First-principles data

With PBEsol, we obtain for InGaTe2 (I222) an atomic volume of 28.4 Å³ per atom.
With mBEEF, we obtain for MnSn6 (Cmcm) a net magnetic moment μ of 0.51 μB per atom.
Calculations on T-yttrium niobate (+1% (001) biaxial strain) with PET-MAD-S 1.6 (machine-learned potential) yield an atomic volume of 12.6 Å³ per atom. In experiments on unstrained YNbO4 (C2/c), the volume is 12.36 Å³/atom (diffraction).
Calculations on Ga7AsSb6 (I-4m2) with PET-OMAD-S (machine-learned potential) yield a ΔE_f of -0.14 eV/atom.
Calculations on Ba2Ni3PdP8 (P-4m2) with PBEsol yield a ΔE_f of -0.74 eV/atom.
Calculations on Al2Si4Se11 (P-1, No. 2) with SevenNet-l3i5+D3(BJ) (machine-learned potential) yield a ΔE_f of -0.39 eV/atom.
Calculations on IrRhSi2 (iridium rhodium silicide) (P21/m, No. 11) ((010) in-plane biaxial strain of +1%, no out-of-plane cell relaxation) with OFR2 (remark: doubtful: the average over energy may be far from the value at the Fermi level itself, and can even change the other way) yield a DOS near E_F (about ±0.2 eV) of 0.350 states/eV per atom.
Calculations on Cu2HgSiTe3S (Pc, No. 7) with PET-MAD-S 1.6+D3(BJ) (machine-learned potential) yield a ΔE_f of -0.21 eV/atom.
With r2SCAN, we obtain for A15 Cr3Rh (+1.5% shear deformation between [110] and [001]) an average nearest-neighbor distance of 2.363 Å, a d_min(Rh–first shell) of 2.562 Å and a longest Rh bond length in the first coordination shell of 2.574 Å.
Calculations on Cr3Sn intermetallic (Pm-3n, No. 223) (lattice fixed to that of Mo3Sn) with r²SCAN+SOC yield a net magnetic moment μ of 2.50 μB per atom.
Calculations on Ta2WMoCo8 (P3m1) with BEEF-vdW (remark: doubtful) yield an atomic volume of 12.5 Å³ per atom.
Calculations on Cr3NiN (P-4m2) (on the lattice of Cr3PtN) with PBEsol yield a DOS near E_F (about ±0.4 eV) of 1.162 states/eV per atom and a maximum atom-resolved spin moment of 1.417 μB.